{"compound": "BaIr", "space_group": "Cmcm, no. 63", "method": "BLYP", "remark": "doubtful: it includes the strain energy of another functional's geometry", "energy relative to the R-3m structure [meV/atom]": -37.56}
{"compound": "GeBi2Se4", "system": "two-dimensional crystal", "method": "TASK", "calculated smallest direct gap [eV]": 0.870}
{"compound": "YCdAsO", "space_group": "P4/nmm, no. 129", "method": "r2SCAN meta-GGA", "bulk modulus [GPa]": 77}
{"compound": "V4TiC5", "space_group": "R-3m, no. 166", "system": "at a pressure of 6 GPa", "method": "HSE06 hybrid DFT", "density of states within about 0.2 eV of the Fermi level [states/eV per atom]": 0.222}
{"compound": "HZn2PSe5", "space_group": "P-1, no. 2", "method": "r2SCAN meta-GGA", "formation energy [eV per atom]": -0.35}
{"compound": "RhCo2Ni9", "space_group": "P4/mmm", "method": "MACE-MPA-0 (machine-learned potential)", "shear modulus (Hill average) [GPa]": 102.9, "Young's modulus (Hill average) [GPa]": 267.0, "elastic constant C11 [GPa]": 310.0, "elastic constant C12 [GPa]": 175.8, "elastic constant C13 [GPa]": 173.3, "elastic constant C33 [GPa]": 308.5}
{"compound": "Cu2InAlS2Se2", "space_group": "P1", "system": "at 1.5 GPa", "method": "SCAN0", "calculated band gap [eV]": 2.71}
{"compound": "FePt3Zn2", "space_group": "P4/mmm", "method": "r2SCAN meta-GGA", "formation energy [eV per atom]": -0.48}
{"compound": "Ti3Ni4Ge4", "space_group": "Immm, no. 71", "method": "r2SCAN meta-GGA", "density of states within about 0.4 eV of the Fermi level [states/eV per atom]": 0.551}
{"compound": "RbKMg2BiSb", "space_group": "C2", "method": "GGA-PBEsol", "lattice constant a [Å]": 9.712, "lattice constant b [Å]": 16.86, "lattice constant c [Å]": 6.880, "density [g/cm³]": 4.193, "mean distance to the nearest neighbour [Å]": 3.175}
{"compound": "Nb4CoPt3Al4", "space_group": "Pm, no. 6", "system": "ε_[010] = -1.6%, uniaxial", "method": "GGA-PBEsol", "density of states within about 0.4 eV of the Fermi level [states/eV per atom]": 0.610, "energy relative to the unstrained cell [meV/atom]": 0.919, "uniaxial stress, positive in tension [GPa]": -1.208}
{"compound": "GeC", "space_group": "R3m", "method": "CHGNet 0.3.0 (machine-learned potential)", "volume [Å³ per atom]": 12.2}
{"compound": "Ca4Sn2S3O5", "space_group": "Pm, no. 6", "system": "+1% biaxial strain parallel to (001)", "method": "r2SCAN meta-GGA", "calculated smallest direct gap [eV]": 1.209}
{"compound": "ordered PdSe0.875S0.125", "space_group": "P1, no. 1", "method": "GGA-PBEsol", "remark": "doubtful: the average over energy may be far from the value at the Fermi level itself, and can even change the other way", "density of states within about 0.4 eV of the Fermi level [states/eV per atom]": 0.375}
{"compound": "KGaPbS4", "space_group": "I-4, no. 82", "method": "GGA-PBEsol", "volume [Å³ per atom]": 29.1}
{"compound": "BaMn2PSb", "space_group": "I4mm", "system": "spins alternating (110) planes", "method": "PBEsol+SOC", "largest spin moment on one atom [μB]": 2.667, "largest orbital moment on one atom, in size [μB]": 0.035, "energy relative to the ferromagnetic start [meV per Mn atom]": 66.72}
{"compound": "Pb4BeS4Te", "space_group": "I4/m", "method": "r2SCAN meta-GGA", "volume [Å³ per atom]": 25.4}
{"compound": "Pr2O2S", "space_group": "P-3m1", "system": "+1% biaxial strain in the (11-20) plane", "method": "PBEsol+U+SOC", "largest spin moment on one atom [μB]": 1.853, "largest orbital moment on one atom, in size [μB]": 2.068}
{"compound": "BaSi2", "space_group": "P4332", "method": "DFT-LDA", "remark": "doubtful: it includes the strain energy of another functional's geometry", "formation energy [eV per atom]": -0.50, "experiment": "BaSi2 (Pnma): formation enthalpy -140 kJ/mol (powder, Knudsen effusion vapour pressures)"}
{"compound": "Mg4Hg4S7Se", "space_group": "P3m1, no. 156", "method": "r2SCAN meta-GGA", "calculated band gap [eV]": 0.88}
{"compound": "HfSc2Ga4", "space_group": "Immm", "method": "SevenNet-0 (machine-learned potential)", "formation energy [eV per atom]": -0.54}
{"compound": "CuNb2O6", "space_group": "C2/m, no. 12", "method": "LDA+U", "remark": "not the ground state; doubtful", "mean electron effective mass [electron masses]": 2.77}
{"compound": "monoclinic Cu2SiS3", "space_group": "Cc", "system": "+1.8% shear strain between [100] and [010]", "method": "r2SCAN meta-GGA", "hole mass (harmonic mean over directions) [m_e]": 0.717, "energy relative to the unstrained cell [meV/atom]": 0.759, "shear stress [GPa]": 0.772}
{"compound": "MgNb3Ir2NiIn2", "space_group": "Amm2, no. 38", "method": "SevenNet-0 (machine-learned potential)", "shear modulus (Hill average) [GPa]": 32.44, "Young's modulus (Hill average) [GPa]": 91.61, "Poisson's ratio (Hill average)": 0.412, "longitudinal speed of sound in a polycrystal [km/s]": 4.528, "transverse speed of sound in a polycrystal [km/s]": 1.751, "elastic Debye temperature [K]": 229.8}